Within r2SCAN+D3(BJ), Sn2S2SeTe (P3m1) is found to have a volume of 25.9 Å³/atom.
Ga₂Te₂Se (I4₁md) was studied in LC-ωPBE, where its volume equals 33.4 Å³/atom.
BeCdSSe (Pmm2) was studied in PET-OMAD-S (machine-learned potential), where its volume equals 20.4 Å³/atom.
Within HISS, the hafnium tantalum tungsten carbide HfTaW₄C₄ (P2/m) is found to have a volume of 11.9 Å³/atom.
PdSiS₃ (C2/m) was studied in r2SCAN+rVV10, where its volume equals 20.7 Å³/atom.
Within DFT-PBEsol, Na₂CdGeTe₂Se₂ (C2) is found to have a volume of 27.6 Å³/atom.
the zinc niobium fluoride ZnNbF₆ (P312) (15 GPa) was studied in DFT-PBEsol, where its volume equals 10.7 Å³/atom.
Within HSE06+D3(BJ), BSe (R-3m) is found to have a volume of 15.4 Å³/atom.
Within hybrid DFT (HSE06), rock-salt ZrN (Fm-3m) (-1.2% uniaxial strain along [001]) is found to have a volume of 11.8 Å³/atom. Experiment gives unstrained ZrN (Fm-3m) a volume of 11.99 Å³/atom (diffraction).
Within DFT (LDA), PdNiO2 (R-3m) (+0.5% biaxial strain in the (0001) plane) is found to have a volume of 10.2 Å³/atom.
the potassium indium sulfide KInS (P2₁/m) was studied in r2SCAN+SOC, where its volume equals 30.4 Å³/atom.
Within DFT (r2SCAN), TaNb₃SbN₃ (Cm) is found to have a volume of 14.5 Å³/atom.
Pb₂Zn₃S₂Se₃ (R3m) was studied in DFT-PBEsol, where its volume equals 25.9 Å³/atom.
intermetallic Zr₂AgAuZn₂ (P6̄m2) (5 GPa) was studied in hybrid DFT (HSE06), where its volume equals 17.1 Å³/atom.
Within DFT-PBEsol, intermetallic MgTi₂W (P4/mmm) is found to have a volume of 17.3 Å³/atom.
Within hybrid DFT (HSE06), In₄GeP₂S (I4̄2m) is found to have a volume of 26.7 Å³/atom.
ordered InP₀.₈Sb₀.₂ (Imm2) ((100) plane strained biaxially by -3.6%) was studied in DFT (r2SCAN), where its volume equals 26.2 Å³/atom.
Within AM05, WV3C4 (Pmm2) is found to have a volume of 9.4 Å³/atom.
SrSiO₃ (Pm3̄m) (15 GPa) was studied in PET-OMat-S (machine-learned potential), where its volume equals 9.5 Å³/atom. When SrSiO3 (C2/c) at ambient pressure is measured, the volume is 14.92 Å³/atom (293 K, diffraction).
Within DFT (r2SCAN), MgAgSe₂O₆ (C2/m) (-1.2% [100] uniaxial strain) is found to have a volume of 14.6 Å³/atom.
Within PET-OMat-S (machine-learned potential), CoPtGe₂Si₂ (R3̄m) is found to have a volume of 15.7 Å³/atom.
Within DFT (r2SCAN), NaHTe (P2₁/m) is found to have a volume of 24.1 Å³/atom.
the lithium gallium oxide Li₅GaO₄ (P2/m) was studied in WC, where its volume equals 8.4 Å³/atom. Experimentally, Li5GaO4 (Pbca) has a volume of 9.60 Å³/atom (diffraction).
the gallium vanadium oxide GaVO₄ (Cmcm) was studied in r2SCAN+D3(BJ)-ATM, where its volume equals 11.4 Å³/atom.
Within HSE03+SOC, Sc3SbBi2 (P-3m1) is found to have a volume of 26.3 Å³/atom.
Within PET-OMat-S (machine-learned potential), orthorhombic PtGe ((001) plane strained biaxially by -1.5%) is found to have a volume of 16.6 Å³/atom. Experiment gives unstrained PtGe (Pnma) a volume of 16.08 Å³/atom (diffraction).
In₃Al₂P₂As₃ (R3m) was studied in MACE-MPA-0 (machine-learned potential), where its volume equals 25.7 Å³/atom.
MgHg₅SSe₅ (Cm) was studied in SevenNet-0 (machine-learned potential), where its volume equals 27.4 Å³/atom.
Within MACE-MPA-0+D3(BJ) (machine-learned potential), solid hydrogen peroxide (HO) (P41212) (at 8 GPa) is found to have a volume of 6.7 Å³/atom. Experiment gives HO (P41212) at ambient pressure a volume of 8.24 Å³/atom (diffraction).
tetragonal YC₂ (I4/mmm) ((001) plane strained biaxially by -2%) was studied in hybrid DFT (HSE06), where its volume equals 13.3 Å³/atom. In experiments on unstrained YC2 (I4/mmm), the volume is 13.95 Å³/atom (diffraction).
Within DFT-PBEsol, HgZn₃S₂Se₂ (Cmm2) is found to have a volume of 22.2 Å³/atom.
Within rigid-ion Morse (force field), Ruddlesden-Popper Ba₂ZrO₄ (I4/mmm) ((001) plane strained biaxially by -1.5%) is found to have a volume of 16.7 Å³/atom. As measured, unstrained Ba2ZrO4 (I4/mmm) has a volume of 17.16 Å³/atom (diffraction).